Computed values

Formula & Symmetry & System & expt. & Method & Remark & Volume per atom [Å³ per atom] \\
\hline
Mg5Sc3 & Cmmm & - & - & DFT-r2SCAN & - & 23 \\
CaRuCuSi2 & I-4m2 & -1.5% biaxial strain in the (001) plane & - & PET-OMat-S (machine-learned potential) & - & 16 \\
Zr6AgSn & Pm-3 & - & - & WC & - & 21 \\
triclinic Li$_{2}$NaCs$_{2}$Br$_{5}$ & P1, no. 1 & +1.5% uniaxial strain along [100] & - & PET-OMAD-S+D3(BJ) (machine-learned potential) & - & 30 \\
rhombohedral CuTa & R$\bar{3}$m, no. 166 & - & - & vdW-DF3-opt1 & - & 15 \\
orthorhombic tridymite (SiO$_{2}$) & C222$_{1}$, no. 20 & - & volume 15.08 Å³/atom (diffraction) & non-SCC DFTB (tight binding) & - & 14 \\
monoclinic Sb$_{2}$Ga$_{2}$SSe$_{5}$ & Cm, no. 8 & -0.75% uniaxial strain along [001] & - & HSE06+D3 & - & 24 \\
tetragonal Cu$_{4}$Ni$_{3}$Rh & I4/mmm, no. 139 & at 15 GPa & - & DFT-PBEsol & - & 11 \\
trigonal Hg$_{2}$Cd$_{2}$STe$_{3}$ & P3m1, no. 156 & - & - & PBE0-1/3+SOC & - & 32 \\
hexagonal TlAs$_{2}$ & P6/mmm, no. 191 & - & - & MACE-MPA-0 (machine-learned potential) & - & 24 \\
cubic Ir$_{3}$Fe & Pm$\bar{3}$m, no. 221 & +1.5% biaxial strain in the (111) plane & - & MACE-MPA-0 (machine-learned potential) & - & 14 \\
cubic SnRu$_{8}$Zr$_{4}$Ge$_{3}$ & Pm$\bar{3}$m, no. 221 & - & - & DFT-PBEsol & - & 15 \\
tetragonal CuAu$_{7}$ & I4/mmm, no. 139 & - & - & DFT-r2SCAN & - & 17 \\
trigonal In$_{6}$N$_{4}$PAs & P3m1, no. 156 & -1% biaxial strain in the (0001) plane & - & mBEEF & - & 19 \\
Zr2WVS8 & Pmm2 & - & - & rev-vdW-DF2 & - & 20 \\
tetragonal PbCaTe$_{2}$ & P4/mmm, no. 123 & - & - & DFT-PBEsol & - & 33 \\
CsLaSn2O6 & P4/mmm & - & - & DFT-r2SCAN & - & 14 \\
tetragonal Al$_{4}$Ni$_{2}$CoTa & P4/mmm, no. 123 & - & - & DFT-PBEsol & - & 13 \\
triclinic SnGe$_{2}$C$_{3}$Si$_{2}$ & P1, no. 1 & +1.2% biaxial strain in the (001) plane & - & N12 & - & 14 \\
trigonal Cr$_{2}$VTi$_{3}$N$_{2}$ & P$\bar{3}$m1, no. 164 & - & - & DFT-r2SCAN & doubtful & 13 \\
tetragonal Ga$_{5}$FeTa & P4/mmm, no. 123 & -1.5% biaxial strain in the (001) plane & - & DFT-r2SCAN & - & 15 \\
Pb5SnS5Te & P3m1 & -0.5% biaxial strain in the (0001) plane & - & r2SCAN+rVV10 & - & 28 \\
delta-TiH2 & Fm-3m & +2% uniaxial strain along [110] & unstrained TiH2 (Fm-3m): volume 7.25 Å³/atom (diffraction) & PET-MAD-S 1.6 (machine-learned potential) & - & 7 \\
trigonal Lu$_{2}$YLa$_{3}$O$_{9}$ & P3m1, no. 156 & +1% uniaxial strain along [0001] & - & DFT-PBEsol & - & 14 \\